VAu4 (I4/m), +1.2% biaxial strain in the (110) plane | LDA | net spin moment 0.36 μB per atom; vs measured: unstrained VAu4 (I4/m): saturation moment per atom 0.2 μB (0 K, approximate value, ordered alloy)
2H-tungsten diselenide, +1% biaxial strain in the (0001) plane | MACE-MPA-0+D3(BJ) (machine-learned potential) | V/N 20.9 A^3/atom; vs measured: unstrained WSe2 (P63/mmc): volume 20.15 Å³/atom (diffraction)
CdZn2Te3 (Cm), Cm order with 44% unlike pairs | PET-OMat-S (machine-learned potential) (remark: without LO-TO splitting) | highest phonon wavenumber at q = 0 (without LO–TO splitting) 174 cm-1
C (carbon), sheet, -0.8% biaxial strain in its plane | AM05 | computed electronic band gap 0.00 eV
orthorhombic YbSi (Cmcm, No. 63) | MACE-MPA-0 (machine-learned potential) (remark: without LO-TO splitting) | highest phonon wavenumber at q = 0 (without LO–TO splitting) 359 cm-1
orthorhombic VSrP2 (Cmce, No. 64) | vdW-DF-cx | V/N 22.0 A^3/atom
trigonal ordered Cd0.25Zn0.75S (P3m1, No. 156) | PBEsol | V/N 20.5 A^3/atom
trigonal HgSe (mercuric selenide) (P3221, No. 154) | r2SCAN+rVV10 (remark: without LO-TO splitting) | highest phonon wavenumber at q = 0 (without LO–TO splitting) 221 cm-1; vs measured: HgSe (F-43m): highest zone-centre phonon 133 cm⁻¹ (90 K, Raman scattering)